zincblende strontium monoxide (space group F-43m) | HSE06@PBE | calculated smallest direct gap: 4.979 eV [expt.: SrO (phase not stated): smallest direct gap = 5.79 eV (2 K, at X)]
ordered Zr0.5Ti0.5O2 (space group Cmmm) | PBEsol | calculated smallest direct gap: 2.270 eV [expt.: Zr0.5Ti0.5O2 (alloy, Pbcn): band gap = 3.65 eV (diffuse reflectance at room temperature)]
HgP4 (space group P21/c) | LDA (VWN) | calculated smallest direct gap: 0.578 eV
cubic calcium titanium trioxide | HSEsol | calculated smallest direct gap: 3.833 eV [expt.: CaTiO3 (orthorhombic perovskite, Pnma): smallest direct gap = 3.5 eV (Gamma-Gamma, approximate)]
GaAl5P3As3 (space group P3m1) | rSCAN | calculated smallest direct gap: 1.925 eV
SrCaTiSnO6 (space group Pmmm) | PBE | calculated smallest direct gap: 3.051 eV
alpha-cristobalite germanium(IV) oxide (space group P4_12_12), (001) biaxial strain, ε = +1.2% | PBEsol | calculated smallest direct gap: 3.364 eV [expt.: unstrained GeO2 (rutile, P42/mnm): band gap = 4.68 eV]
ordered Mg0.5Zn0.5O (space group Pm) | HSE06@PBE | calculated smallest direct gap: 3.442 eV [expt.: Mg0.5Zn0.5O (alloy, P63mc): band gap = 4.5 eV (film)]
ordered Cd0.5Zn0.5SnO2 (space group Imm2), at 6 GPa | HSE06@PBE | calculated smallest direct gap: 1.342 eV
HgPbSSe (space group P3m1) | HSE03 | calculated smallest direct gap: 1.088 eV
ordered Hg0.2Cd0.8S (space group R3m) | PBEsol | calculated smallest direct gap: 0.527 eV
Al4N3P (space group Pm), (001)-plane biaxial strain: +1.5%, cell clamped out of plane | HSE06@PBE | calculated smallest direct gap: 1.357 eV
CdSr3F8 (space group C2/m) | PBEsol | calculated smallest direct gap: 4.976 eV
ordered Ge0.25Si0.75O2 (space group C2/m) | WC | calculated smallest direct gap: 3.496 eV
gamma-Ca2SiO4 (space group Pnma), +2% biaxial strain in the (100) plane | HSE06@PBE | calculated smallest direct gap: 6.077 eV
CdI2-type stannic selenide | HSE06 | calculated smallest direct gap: 1.540 eV [expt.: smallest direct gap = 1.97 eV (CdI2 type, single crystal, 77 K, allowed direct transitions, optical absorption edge)]
wurtzite magnesium telluride (space group P6_3mc), (10-10) biaxial strain, ε = +3% | HSE06 | calculated smallest direct gap: 2.930 eV [expt.: unstrained MgTe (β, wurtzite, P63mc): band gap = 3.49 eV (direct)]
ordered Ga0.5Al0.5As0.5Sb0.5 (space group R3m), lattice fixed to that of GaAlPSb | HSE06@PBE | calculated smallest direct gap: 1.135 eV
ordered Ga0.75Al0.25As (space group P3m1) | r2SCAN | calculated smallest direct gap: 1.076 eV [expt.: Ga0.75Al0.25As (alloy, F-43m): band gap = 1.81 eV (film, 300 K, direct, reflectivity)]
ordered Cd0.25Zn0.75S0.75Se0.25 (space group P3m1) | PBEsol | calculated smallest direct gap: 1.294 eV
ordered Sn0.25Si0.75O2 (space group C2), at 9 GPa | PBEsol | calculated smallest direct gap: 3.227 eV
ZnSO4 (zinc(II) sulfate) (space group I-4) | HSE06@PBE | calculated smallest direct gap: 7.137 eV
PbZrO2Se (space group P4mm), -2% biaxial strain in the (100) plane | PBE0@PBE | calculated smallest direct gap: 3.946 eV
4H-carborundum, (0001) biaxial strain, ε = +0.75% | HSE06@PBE | calculated smallest direct gap: 4.421 eV [expt.: unstrained SiC (cubic, F-43m): smallest direct gap = 6.0 eV (300 K)]